Crystal, Space group, System, Method, Remark, Result, experiment
monoclinic Al3Ga3As4Sb2, "Cm, No. 8", -, AM05, -, formation energy -0.28 eV per atom, -
orthorhombic SnPtTe4, "Imma, No. 74", -, PET-MAD-S 1.6 (machine-learned potential), -, lowest optical phonon at the zone centre (negative if imaginary) 45.00 cm⁻¹, -
monoclinic InTaS2Se2, "P2_1/c, No. 14", "(001) surface, 6.3 Å slab", SevenNet-0 (machine-learned potential), -, surface energy 0.01 J/m², -
HfZrC2, R-3m, "O substituting for C, 1 in 14", AM05, doubtful: it includes the strain energy of another functional's geometry, substitution energy -4.27 eV, -
eta-Hf3N2, "R-3m, No. 166", "(11-20) surface, 9.6 Å slab", rev-vdW-DF2, -, density of states within about 0.2 eV of the Fermi level 0.473 states/eV per atom, -
orthorhombic Pb3CdSeTe3, "Pmmm, No. 47", -, GGA-PBEsol, -, volume 30.3 Å³ per atom, -
rhombohedral ordered Na0.5Li0.5TaO3, "R3, No. 146", "substitutional Nb on the Ta site (NbTa) (site 1 of 2), sublattice concentration 1/8", GGA-PBE, -, lattice constant a 5.396 Å; lattice constant c 13.90 Å; mean distance from the doped site to its 6 nearest neighbours 2.009 Å; change in volume per atom 0.001 %, -
rhombohedral AgCrS2, "R3m, No. 160", -, MACE-MPA-0 (machine-learned potential), -, volume 18.8 Å³ per atom, volume = 18.11 Å³/atom (diffraction)